| Formula | Space group | System | Theory | Remark | Result | lab value |
|---|---|---|---|---|---|---|
| AuCu$_{2}$In | P4/mmm | - | DFT-PBEsol | - | formation energy -0.06 eV atom⁻¹ | - |
| BaMoO$_{4}$ (barium molybdate) | Cmcm | - | PET-OMat-S (machine-learned potential) | - | isotropic shear modulus μ (Hill approximation) 11.89 GPa; E$_{Hill}$ 32.08 GPa; ν$_{VRH}$ 0.348; speed of sound (longitudinal, polycrystalline) 3.524 km/s; isotropic aggregate V$_{S}$ 1.699 km/s; θ$_{D}$ from elastic constants 209.6 K | BaMoO4 (I41/a): Debye temperature = 295 K (calorimetric, relaxation calorimetry at very low temperatures) |
| InTe | Fm-3m | +1.5% shear strain between [001] and [110] | DFT (r2SCAN) | - | lowest zone-center optical phonon frequency (negative if imaginary) 80.76 cm-1 | - |
| C15 Co$_{2}$Ti | Fd-3m | [001]–[110] shear strain: +1.8% | MEAM (force field) | without LO-TO splitting | highest optical phonon frequency at Γ 396 cm-1 | - |
| NbNiO$_{6}$V | P1 | - | DFT-PBEsol | - | highest spin moment of any atom 1.506 μ_B | - |
| Mg$_{2}$SeTe | I-42d | (100) in-plane biaxial strain of +0.75% | GW (G₀W₀@r²SCAN) | - | computed band gap 3.95 eV | - |
| BaLa$_{4}$O$_{9}$Sr$_{2}$ | R3 | - | AM05 | doubtful: it includes the strain energy of another functional's geometry | formation energy referenced to the R3 phases of Ba$_{3}$La$_{4}$O$_{9}$ and Sr$_{3}$La$_{4}$O$_{9}$ -0.448 meV per atom | - |
| Sn2CGe | P63mc | - | r²SCAN+SOC | - | density of states within about 0.2 eV of the Fermi energy 0.166 states/eV per atom | - |